DFT results

Calculations on HeNb4Co6Si2 (Amm2) (no spin) with r2SCAN yield a V/N of 12.1 A^3/atom. With HSE06, we obtain for MnNb2O6 (Pbcn) a theoretical lowest direct bandgap of 3.46 eV. With RPBE, we obtain for the (11-22) surface of NiAs-type CuSn (P63/mmc) (slab: large) an OH adsorption energy using the revised PBE functional of Hammer, Hansen and Nørskov of 0.13 eV. Calculations on the (111) surface of ThGe2 (Cmmm) with r2SCAN yield a surface formation energy of 1.04 J m⁻². Calculations on the (114) surface of La5Ga2Bi (I4/mcm) with r²SCAN+rVV10 yield a surface formation energy of 0.94 J m⁻². With r2SCAN, we obtain for CaPd$_2$In (P6$_3$/mmc, No. 194) a V/N of 20.6 A^3/atom. With r²SCAN+rVV10, we obtain for KLaZrO$_4$ (P4/nmm, No. 129) a magnetization M of 0.00 μ_B/atom. With r²SCAN+rVV10, we obtain for NaAlSi$_2$O$_6$ jadeite a magnetization M of 0.00 μ_B/atom. With r2SCAN, we obtain for V$_{10}$Ge$_3$Si$_3$ (Fmm2, No. 42) a V/N of 13.3 A^3/atom. With r2SCAN, we obtain for Ca$_2$Ir$_2$O$_7$ (Imma, No. 74) (remark: the magnetic order is undecided) a largest atomic magnetic moment of 0.75 μB, a volume magnetization μ$_{0M}$ of 0.07 T and a Fermi-level spin polarization magnitude of 13 %. Calculations on Ba4SnS5 (I4) with r²SCAN+rVV10 yield a formation enthalpy of -2.04 eV per atom. With r²SCAN+rVV10, we obtain for yttrium platinum antimonide (F-43m, No. 216) a theoretical energy band gap of 0.52 eV. As measured, it has a band gap of 0.16 eV (high-temperature resistivity).